Simulation summary

According to DFT-r2SCAN, Sr2ZnCdC4N8 (Amm2) has a volume of 15.2 Å³ per atom.
At the PET-OMAD-S (machine-learned potential) level, BaPdCdGa (R3m) shows a volume of 25.7 Å³ per atom.
According to PET-OMat-S (machine-learned potential), ZnYAl4 (P-3m1) has a volume of 19.1 Å³ per atom.
At the DFT (LDA) level, PbHg3ZnTe5 (R3m) shows a volume of 34.4 Å³ per atom.
According to DFT-HSE06, Ta3Cr (P4/mmm) (-2% biaxial strain in the (100) plane) has a volume of 16.2 Å³ per atom.
At the DFT (LDA) level, SrAl2C2 (P-3m1) shows a volume of 13.6 Å³ per atom.
According to PET-OMat-S (machine-learned potential), β-Ga2Se3 (Cc) (+3% biaxial strain in the (010) plane) has a volume of 27.5 Å³ per atom. In the lab, unstrained Ga2Se3 (Cc) shows a volume of 24.56 Å³/atom (diffraction).
At the DFT-r2SCAN level, NbMo2Cu (P4/mmm) shows a volume of 15.2 Å³ per atom.
According to N12, Cd2Zn3S2Te3 (R3m) has a volume of 26.8 Å³ per atom.
At the DFT-r2SCAN level, V2Pd8NiRu (C2/m) (+1.6% strain applied along the [010] axis) shows a volume of 14.1 Å³ per atom.
According to PET-OMAD-S (machine-learned potential), Li3Ti3Ir3SnSi2 (Imm2) (+1.5% biaxial strain in the (100) plane) has a volume of 14.1 Å³ per atom.
At the DFT-PBEsol level, Ag2ZnSiSSe3 (Cm) (-1.6% biaxial strain in the (100) plane) shows a volume of 22.2 Å³ per atom.
According to PET-OMAD-S+D3(BJ) (machine-learned potential), KLaIn2I6 (R3) (remark: doubtful: it relaxed to a cell whose proportions differ from the given one's by over 8%) has a volume of 41.5 Å³ per atom.
At the mBEEF level, HfTaNbC2 (C2) shows a volume of 13.5 Å³ per atom.
At the r²SCAN+SOC level, WMoSi4 (P4/nmm) shows a volume of 13.4 Å³ per atom.
According to DFT-PBEsol, Zr3Pb (Cmcm) has a volume of 22.1 Å³ per atom.
At the SevenNet-0 (machine-learned potential) level, K2NaAgF6 (Fm-3m) shows a volume of 16.3 Å³ per atom.
According to DFT-r2SCAN, Sr5OSe4 (I4/mmm) (at p = 1 GPa) has a volume of 27.9 Å³ per atom.
According to DFT-r2SCAN, CsKCaBrI3 (Imm2) has a volume of 46.3 Å³ per atom.
According to DFT-r2SCAN, ZrNbSi2Sb2 (P4mm) has a volume of 19.3 Å³ per atom.
According to r²SCAN-L, ZrSi (Fm-3m) has a volume of 19.7 Å³ per atom. In the lab, ZrSi (Cmcm) shows a volume of 17.49 Å³/atom (diffraction).
According to DFT-r2SCAN, Ba3SnS4 (Pmm2) (at p = 4 GPa) has a volume of 27.9 Å³ per atom.
According to DFT-r2SCAN, Hf2Pd (I4/mmm) has a volume of 19.3 Å³ per atom. In experiments on it, the volume is 19.48 Å³/atom (diffraction).
At the HISS level, MgCdZn2Se2S2 (C2) (-2.25% biaxial strain in the (001) plane) shows a volume of 22.7 Å³ per atom.
According to DFT-PBEsol, LiNO2 (Imm2) has a volume of 10.1 Å³ per atom.
According to MACE-MPA-0 (machine-learned potential), La2AlGe (Amm2) has a volume of 27.7 Å³ per atom.
At the DFT-r2SCAN level, half-Heusler TiIrSb (F-43m) (-2.4% uniaxial strain along [110]) shows a volume of 19.1 Å³ per atom.
At the DFT-HSE06 level, MgTa2O6 (C2/m) shows a volume of 12.4 Å³ per atom. As measured, MgTa2O6 (P42/mnm) has a volume of 11.38 Å³/atom (diffraction).
At the DFT (LDA) level, Ga3Al3N2As4 (P3m1) shows a volume of 18.3 Å³ per atom.
According to CAM-B3LYP, SnO2 (Pbca) (ε_biax = +1.5% in the (001) plane) has a volume of 11.5 Å³ per atom. Experiment gives unstrained SnO2 (P42/mnm) a volume of 11.92 Å³/atom (diffraction).
At the DFT-HSE06 level, InAlGaAs2Sb (Cm) shows a volume of 26.8 Å³ per atom.
At the DFT-PBEsol level, Sr3ZnO (Pm-3m) shows a volume of 26.5 Å³ per atom.